DFT results

Ba3Ge7S17 (P1, No. 1) was studied in HSEsol, where its average volume per atom equals 24.6 Å^3/atom. the zinc manganese oxide Zn2Mn3O8 (R-3m, No. 166) was studied in r2SCAN+U, where its average volume per atom equals 10.4 Å^3/atom. the lithium tin phosphide LiSn2P2 (P-3m1, No. 164) was studied in r²SCAN, where its average volume per atom equals 22.7 Å^3/atom. CsAg (Pm-3m) was studied in r2SCAN+rVV10, where its average volume per atom equals 40.9 Å^3/atom. Within r²SCAN, the Co-Ni-Pt-Cu compound Co3NiPtCu (C2, No. 5) is found to have an average volume per atom of 11.8 Å^3/atom. As measured, MnO (Fm-3m) has a volume of 10.98 Å³/atom (diffraction). the manganese oxide MnO (P21/c, No. 14) was studied in r2SCAN+U, where its average volume per atom equals 13.9 Å^3/atom. Within r2SCAN+rVV10, the thallium gold telluride TlAuTe (P63/mmc, No. 194) is found to have an average volume per atom of 29.2 Å^3/atom. Experimentally, CeZn5 (P6/mmm) has a volume of 18.06 Å³/atom (diffraction). the Ce-Zn compound CeZn5 (P6/mmm, No. 191) was studied in r²SCAN, where its average volume per atom equals 17.4 Å^3/atom.